We ran HSEsol on PrCOB in Cm (remark: of the electrons alone, at long wavelengths) and found that its n is 1.72 and its linear birefringence is 0.0319. We ran DFT (r2SCAN) on scheelite-type sodium metaperiodate in I41/a (using the r2SCAN-rVV10 relaxed structure) (remark: of the electrons alone, at long wavelengths) and found that its n is 1.75 and its linear birefringence is 0.0500. In experiments on NaIO4 (I41/a), the refractive index is 1.705 (powder, at 589 nm, in the basal plane, grain immersion in white light). We ran DFT-LDA on melilite-type Ca2ZnSi2O7 (remark: of the electrons alone, at long wavelengths) and found that its n is 1.77 and its linear birefringence is 0.00886. Experimentally, it has a refractive index of 1.6735 (at 589 nm, middle principal value). When cubic scandium trifluoride is calculated with PBE+D3 (remark: of the electrons alone, at long wavelengths), the n is 1.49 and the linear birefringence is 0.000. In the lab, ScF3 (Pm-3m) shows a refractive index of 1.401 (at 589 nm). We ran DFT (PBE) on Ba(N3)2 in P21/m (remark: of the electrons alone, at long wavelengths) and found that its n is 1.73 and its linear birefringence is 0.326. We ran DFT (r2SCAN) on tetragonal KN3 in I4/mcm (on the r2SCAN+D4 structure) (remark: of the electrons alone, at long wavelengths) and found that its n is 1.58 and its linear birefringence is 0.224. Measurements on it find a size of the birefringence of 0.14 (at 589 nm, approximate value). We ran HSEsol on Be3Al2Si6O18 in P6/mcc (remark: of the electrons alone, at long wavelengths) and found that its n is 1.55 and its linear birefringence is 0.00202. Experimentally, it has a refractive index of 1.58 (beryl, single crystal, at 589 nm) and a size of the birefringence of 0.006 (beryl, at 589 nm, uniaxial negative). When α-germanium monoselenide (using the r2SCAN-rVV10 relaxed structure) is calculated with hybrid DFT (HSE06) (remark: on the structure from r²SCAN+rVV10, of the electrons alone, at long wavelengths), the n is 3.50 and the linear birefringence is 0.202. As measured, it has a refractive index of 4.25 (at 589 nm). We ran r²SCANh on pyrite iron disulphide (remark: of the electrons alone, at long wavelengths) and found that its n is 3.33 and its linear birefringence is 0.000. In experiments on it, the refractive index is 3.07. We ran PBE+D3 on beryllonite (sodium beryllium phosphate) (remark: of the electrons alone, at long wavelengths) and found that its n is 1.60 and its linear birefringence is 0.0115. Measurements on it find a refractive index of 1.56 (beryllonite, mean of principal indices) and a size of the birefringence of 0.009 (beryllonite, single crystal, at 589 nm). When BaHo2ZnO5 in Pnma is calculated with DFT-LDA (remark: of the electrons alone, at long wavelengths), the n is 2.15 and the linear birefringence is 0.0234. We ran r²SCANh on orthorhombic CsPbBr3 in Pnma (remark: of the electrons alone, at long wavelengths) and found that its n is 1.97 and its linear birefringence is 0.0338. We ran r²SCAN0 on wurtzite beryllia (remark: of the electrons alone, at long wavelengths) and found that its n is 1.69 and its linear birefringence is 0.0147. As measured, it has a refractive index of 1.719 (hexagonal, 293 K) and a size of the birefringence of 0.015 (bromellite, at 589 nm). When strontium diazide in Fddd is calculated with DFT (PBE) (remark: of the electrons alone, at long wavelengths), the n is 1.70 and the linear birefringence is 0.388. When halite (table salt) is calculated with BLYP (remark: of the electrons alone, at long wavelengths), the n is 1.56 and the linear birefringence is 0.000. Experiment gives it a refractive index of 1.544 (rocksalt, white light). We ran PBE0 on euclase (BeAlSiO4(OH)) (remark: of the electrons alone, at long wavelengths) and found that its n is 1.64 and its linear birefringence is 0.0195. Experimentally, it has a refractive index of 1.655 (euclase, single crystal, at 589 nm, single value) and a size of the birefringence of 0.019 (euclase, single crystal, at 589 nm). When rock salt rubidium bromide in Fm-3m is calculated with PBE+D3 (remark: of the electrons alone, at long wavelengths), the n is 1.59 and the linear birefringence is 0.000. When RbBr (Fm-3m) is measured, the refractive index is 1.5528 (NaCl structure, at 589 nm, 298 K). We ran r²SCAN with spin-orbit coupling, by independent particles and with the shift to HSE06's gap, at long wavelengths on α-BiB3O6 in C2 (on the r2SCAN structure) and found that its n is 1.82 and its linear birefringence is 0.130. As measured, it has a refractive index of 1.7854 (single crystal, middle principal value). We ran DFT (r2SCAN) on zinc blende ZnTe (using the r2SCAN-rVV10 relaxed structure) (remark: of the electrons alone, at long wavelengths) and found that its n is 2.80 and its linear birefringence is 0.000. In experiments on ZnTe (F-43m), the refractive index is 3.06 (cubic, point group -43m, single crystal, at 589 nm). When CdCl2-type nickel diiodide in R-3m is calculated with revPBE+D3 (remark: D3 may have made this false; of the electrons alone, at long wavelengths), the n is 3.69 and the linear birefringence is 0.236. We ran r²SCAN with independent particles and r²SCAN's gap on scheelite-type europium(II) tungstate (r²SCAN-relaxed geometry) (remark: at long wavelengths) and found that its n is 3.27 and its linear birefringence is 0.268. When brucite Mg(OH)2 in P-3m1 is calculated with PBE0 (remark: of the electrons alone, at long wavelengths), the n is 1.55 and the linear birefringence is 0.00945. As measured, it has a refractive index of 1.566 (brucite, single crystal, at 589 nm, mean of principal indices) and a size of the birefringence of 0.021 (brucite). We ran r²SCANh on double perovskite Ca2AlNbO6 (remark: of the electrons alone, at long wavelengths) and found that its n is 2.01 and its linear birefringence is 0.0146. When C in Fd-3m is calculated with PBE0 (remark: of the electrons alone, at long wavelengths), the n is 2.35 and the linear birefringence is 0.000. Experiment gives it a refractive index of 2.417 (diamond, visible light). Experiment gives C (graphite, P63/mmc) a size of the birefringence of 0.5 (single crystal). When LiBa4Ta3O12 in P63mc (on the r2SCAN+rVV10 structure) is calculated with DFT (r2SCAN) (remark: of the electrons alone, at long wavelengths), the n is 2.09 and the linear birefringence is 0.0617. When Li2MoO4 in R-3 is calculated with r²SCAN0 (remark: of the electrons alone, at long wavelengths), the n is 1.63 and the linear birefringence is 0.00510. When rock salt calcium sulphide (r²SCAN-relaxed geometry) is calculated with r²SCAN with independent particles and r²SCAN's gap, at long wavelengths, the n is 2.20 and the linear birefringence is 0.000. We ran DFT (r2SCAN) on cubic Sc2O3 in Ia-3 (remark: of the electrons alone, at long wavelengths) and found that its n is 2.06 and its linear birefringence is 0.000. Experiment gives Sc2O3 (Ia-3) a refractive index of 1.91. When monocalcium gallate in Pna21 is calculated with DFT (PBEsol) (remark: of the electrons alone, at long wavelengths), the n is 1.89 and the linear birefringence is 0.0478. Experimentally, CaGa2O4 (phase not stated) has a refractive index of 1.751 (at 589 nm, least principal value). When calcium metatantalate in Pnma is calculated with DFT-LDA (remark: of the electrons alone, at long wavelengths), the n is 2.25 and the linear birefringence is 0.203. When α-trisodium hexafluoroaluminate (r2SCAN-D4 optimized structure) is calculated with DFT (r2SCAN) (remark: of the electrons alone, at long wavelengths), the n is 1.36 and the linear birefringence is 0.00149. As measured, it has a refractive index of 1.34 (cryolite, at 589 nm, 293 K) and a size of the birefringence of 0.001 (cryolite, single crystal, at 589 nm). We ran hybrid DFT (HSE06) on TmFeO3 in Pnma (on the r2SCAN+D3 structure) (remark: on the structure from r²SCAN+D3, of the electrons alone, at long wavelengths) and found that its n is 2.22 and its linear birefringence is 0.0601.